1. Sr₃As₄ (Fdd2, No. 43), keeping the Sr₃P₄ lattice: WC calculated band-gap energy 0.45 eV
2. RuIr₃Ni₂Si₃ (P3m1, No. 156), uniaxially strained by -1% along [0001]: DFT-LDA calculated band-gap energy 0.00 eV
3. TiMoCN (R3m, No. 160): PET-OMat-S (machine-learned potential) E_form -0.76 eV/atom
4. Cd₄Hg₂STe₅ (P3m1, No. 156), uniaxially strained by -1% along [0001]: MACE-MPA-0 (machine-learned potential) volume per atom 35.1 Å³ per atom
5. Ru₂Pd₅Ge₂Si₂ (P3m1, No. 156), keeping the Ru₂Ni₅Ge₂Si₂ lattice: GGA-PBEsol average nearest-neighbor distance 2.368 Å, average Pd-site bond length (first coordination sphere) 2.585 Å
6. Sn2GeSiO8 (Cmmm), +1.5% biaxial strain in the (001) plane: MACE-MPA-0 (machine-learned potential) volume per atom 10.9 Å³ per atom
7. Cu3Au-type ZrIr₃, +0.5% equibiaxial strain in (001): GGA-PBE volume per atom 15.8 Å³ per atom; vs measured: unstrained ZrIr3 (Pm-3m): volume = 15.29 Å³/atom (diffraction)
8. Sn₃C₂Ge (I4̄m2, No. 119), uniaxially strained by +0.75% along [110]: GGA-PBE volume per atom 20.3 Å³ per atom
9. VTaO4 (Cmmm), at 15 GPa: DFT-LDA net magnetization 0.30 Bohr magnetons per atom
10. ScPb₂BiO₆ (Fm3̄m, No. 225): MACE-MPA-0 (machine-learned potential) E_form -1.72 eV/atom
11. ZrMoN₂ (P3̄m1, No. 164), +1.5% biaxial (0001) strain at constant perpendicular cell length: GGA-PBEsol calculated band-gap energy 0.00 eV
12. Hf₃TiC₄ (Pm3̄m, No. 221): GGA-PBEsol crystal density 11.19 g/cc, average nearest-neighbor distance 2.271 Å, lattice parameter a 4.541 Å, average of the 6 shortest interatomic distances from the Ti site 2.271 Å
13. MnPS₃ (C2/m, No. 12): optB88-vdW volume per atom 20.5 Å³ per atom
14. InAlP₂ (R3m, No. 160): HSE03 calculated direct gap Eg,dir 2.090 eV; vs measured: Al0.5In0.5P (alloy, F-43m): smallest direct gap = 2.61 eV (film, 6e+17 carriers per cm³, p-type cladding layer in laser structure, photoreflectance)
15. InTe (P6̄m2, No. 187): DFT-LDA frequency of the lowest Γ-point optical mode (negative values denote imaginary frequencies) 17.75 cm⁻¹
16. Ba₂LaSbO₆ (R3̄, No. 148), -2% equibiaxial strain in (0001): GGA-PBE strain energy Es 7.711 meV atom⁻¹, average in-plane normal stress (+ tensile, − compressive) -3.649 GPa
17. LaNiLi (P6̄2m, No. 189), uniaxially strained by -3.6% along [0001]: PET-MAD-S 1.6 (machine-learned potential) volume per atom 20.0 Å³ per atom
18. BaCr₂O₄ (Pmn2₁, No. 31): r²SCAN maximum local spin moment 2.850 μ_B
19. InLiO (P4/mmm, No. 123), +0.8% equibiaxial strain in (110): PBE+D3(BJ) density of states within about 0.2 eV of the Fermi energy 0.139 states/eV per atom
20. rock-salt ScN (Fm-3m): GGA-PBEsol (remark: without LO-TO splitting) highest optical phonon frequency at Γ 305 cm⁻¹; vs measured: ScN (Fm-3m): highest zone-centre phonon = 340.7 cm⁻¹ (film, spectroscopic ellipsometry)
21. KLaSn2O6 (P4/mmm), +1.5% biaxial strain in the (110) plane: DFT-LDA volume per atom 13.3 Å³ per atom
22. TiTaWCo₉ (P3m1, No. 156), uniaxially strained by +1.2% along [0001]: revTPSS density of states within about 0.4 eV of the Fermi energy 0.938 states/eV per atom
23. TaSe₂ (Pa3̄, No. 205): SevenNet-0 (machine-learned potential) volume per atom 21.9 Å³ per atom; vs measured: TaSe2 (P63/mmc): volume = 21.75 Å³/atom (diffraction)
24. SrNi₂Ga₉ (P6/mmm, No. 191): GGA-PBE net magnetization 0.00 Bohr magnetons per atom
25. Fe₂TiO₅ (Cmc2₁, No. 36), uniaxially strained by +1.5% along [100]: rigid-ion Morse (force field) strain energy Es 1.785 meV atom⁻¹, uniaxial stress (tension positive) 3.406 GPa
26. Ge2CN4 (Aea2): GLLB-SC calculated band-gap energy 5.34 eV
27. Ag₄In₇Sn (P4̄3m, No. 215): PW91 volume per atom 25.4 Å³ per atom
28. PtSTe (Cm, No. 8), uniaxially strained by +1.5% along [010]: DFT-LDA density of states within about 0.4 eV of the Fermi energy 0.309 states/eV per atom
29. HfSnO₄ (Cmmm, No. 65), -1% equibiaxial strain in (001): GGA-PBE calculated direct gap Eg,dir 2.230 eV
30. NaBiHf2O6 (I-42m): GGA-PBEsol CBM effective mass 0.46 m₀
31. GeSn₃O₈ (P4̄m2, No. 115): PW91 calculated band-gap energy 0.79 eV
32. ReAg (Cmmm, No. 65): RPBE E_form 0.71 eV/atom